With HSE06, we obtain for LiBa2AgBi2 (#187) a volume of 33.4 Å³/atom. Calculations on LaFeGe3 (I4mm) (no spin) with r2SCAN yield a volume of 18.8 Å³/atom. In experiments on LaFeGe3 (I4mm), the volume is 19.01 Å³/atom (295 K, diffraction). With r2SCAN, we obtain for Mg7Mn (#229) a volume of 21.2 Å³/atom. With r2SCAN+rVV10, we obtain for Li2ZrI6 (#162) a volume of 33.2 Å³/atom. With r2SCAN+D4, we obtain for C5H9N3S2 (#1) a volume of 11.3 Å³/atom. Calculations on Cs3MgH5 (I4/mcm) with PBE yield a volume of 25.4 Å³/atom. As measured, Cs3MgH5 (I4/mcm) has a volume of 24.90 Å³/atom (diffraction). With r2SCAN, we obtain for Dy3ScS6 (#146) a volume of 24.1 Å³/atom. With r2SCAN, we obtain for Ca3Al2P4 (#15) a volume of 22.3 Å³/atom. With r2SCAN+rVV10, we obtain for CuZnI3 (#8) a volume of 31.9 Å³/atom. With r2SCAN, we obtain for Fe4CoNi3 (P4/mmm) a volume of 11.3 Å³/atom. Calculations on Ta4SiTe4 (I4/mmm) with r2SCAN+rVV10 yield a volume of 31.9 Å³/atom. In the lab, Ta4SiTe4 (Pbam) shows a volume of 25.67 Å³/atom (diffraction). Calculations on Ni2Te3O8 (#15) with r2SCAN+rVV10 yield a volume of 13.8 Å³/atom. Calculations on Li3Fe(O2)3 (#148) with r2SCAN+U yield a volume of 10.3 Å³/atom. With r2SCAN, we obtain for Sc4Ta3N5 (#164) a volume of 12.4 Å³/atom. With HSE06, we obtain for Sr3Sc2O5Cl2 (#107) a volume of 18.8 Å³/atom. Calculations on Re2O4Cl5 (#1) with r2SCAN+rVV10 yield a volume of 21.6 Å³/atom. Experiment gives it a volume of 22.82 Å³/atom (diffraction). Calculations on LuBiF6 (#31) with r2SCAN yield a volume of 12.9 Å³/atom. Calculations on IrIn2 (#225) with r2SCAN yield a volume of 21.4 Å³/atom. Calculations on RbInH2 (#63) with r2SCANh yield a volume of 23.7 Å³/atom. With r2SCAN, we obtain for LiN3 (#166) a volume of 10.9 Å³/atom. Calculations on La3Pd5Si (#74) with r2SCAN yield a volume of 21.1 Å³/atom. Calculations on TmRu3B2 (#191) with PBE yield a volume of 13.1 Å³/atom. Experiment gives TmRu3B2 (P6/mmm) a volume of 12.97 Å³/atom (diffraction). Calculations on Tb3Os (#133) (spin-restricted) with r2SCAN yield a volume of 25.5 Å³/atom. Calculations on TlScO2 (#166) with r2SCAN yield a volume of 14.6 Å³/atom.